First-principles data

Formula, Space group, Case, Method, Remark, Result, observed
Ba2PdTe, R-3m, -, rMS-RPBEl, -, formation energy -1.07 eV/atom, -
ordered Sn0.5Si0.5N, P-6m2, -, DFT (LDA), -, lowest optical phonon at the zone centre (negative if imaginary) -404.8 cm⁻¹, -
CaLiGa3, I-4m2, -, hybrid DFT (HSE06), without LO-TO splitting, highest zone-center phonon frequency 374 cm-1, -
SNF3, Pnma, -, r2SCAN+D3(BJ), -, hole mass (harmonic mean over directions) 2.906 m_e, -
Cu6Sc2Ge, C2/m, +3% uniaxial strain along [100], DFT (r2SCAN), -, lattice constant a 8.804 Å; lattice constant b 5.262 Å; lattice constant c 5.604 Å; density 6.971 g/cm³; mean distance to the nearest neighbour 2.476 Å; shortest distance from Sc to its first shell of neighbours 2.769 Å, -
Ga2AgNaTe4, I-42m, -, DFT (LDA), doubtful: it includes the strain energy of another functional's geometry, formation energy -0.29 eV/atom, -
CoPd3, Pmmn, spins 90° spiral, AM05, -, density of states within about 0.4 eV of the Fermi level 1.512 states/eV per atom; largest spin moment on one atom 2.195 μB; energy relative to the parallel start 110.1 meV per Co atom, "CoPd3 (alloy, Fm-3m): ordered moment 2 μB (for Co, neutron diffuse scattering)"
C8H18N2O4, C2/m, -, r2SCAN+D3(BJ), -, formation energy -0.46 eV/atom, -
BiYTl2S4, P2/m, -, DFT (PBEsol), doubtful, mean electronic relative permittivity 10.84; long-wavelength refractive index (mean over directions) 3.292, -
tungsten pentoxide, C2/c, -1% biaxial strain in the (001) plane, DFT (PBEsol), -, "density of states within about 0.4 eV of the Fermi level 0.297 states/eV per atom; energy relative to the unstrained cell 2.769 meV/atom; mean in-plane stress, positive in tension -3.511 GPa", -
silver gallium selenide, Ama2, -, MS1, -, density of states within about 0.4 eV of the Fermi level 0.151 states/eV per atom, -
AlB4P5, R3m, -, DFT (r2SCAN), -, formation energy -0.36 eV/atom, -
La4Ru4AlGa, C2, -, PET-OMat-S (machine-learned potential), -, formation energy -0.39 eV/atom, -
AuYO2, P6_3/mmc, -, SCAN, -, mean electron effective mass 0.41 m_e, -
LaGa2Sb, P4/mmm, -, SevenNet-l3i5 (machine-learned potential), -, lowest optical phonon at the zone centre (negative if imaginary) -53.14 cm⁻¹, -
C5H12Te4, I-4, -, rVV10, -, volume 14.3 Å³/atom, -
RhB2, Pmmn, -, DFT (PBEsol), -, formation energy -0.11 eV/atom, -
In3AuP2Te2, P-4m2, -, SevenNet-l3i5 (machine-learned potential), without LO-TO splitting, highest zone-center phonon frequency 309 cm-1, -
Ba2SrFe3O9, P-3m1, +0.75% shear strain between [11-20] and [1-100], DFT (PBEsol), -, calculated band gap 0.00 eV, -
La2CuO4, Cmce, +1.5% uniaxial strain along [010], DFT (PBEsol), -, "density of states within about 0.4 eV of the Fermi level 0.146 states/eV per atom; energy relative to the unstrained cell 1.569 meV/atom; uniaxial stress, positive in tension 2.715 GPa", -
ordered BaAu3Si0.5Ge0.5, P4mm, at 2 GPa, DFT (r2SCAN), "doubtful: the k-mesh, or the interpolation on it, may be too coarse", density of states within about 0.2 eV of the Fermi level 0.453 states/eV per atom, -
Sr2Ni4Si3, I-4m2, -, PET-OMat-S (machine-learned potential), -, lowest optical phonon at the zone centre (negative if imaginary) 80.56 cm⁻¹, -
KS3, C2, -, DFT (LDA), -, hole mass (harmonic mean over directions) 1.632 m_e, -
Cu2GeTe3, Cc, -, MACE-MPA-0 (machine-learned potential), -, energy relative to the Imm2 order -0.943 meV/atom, -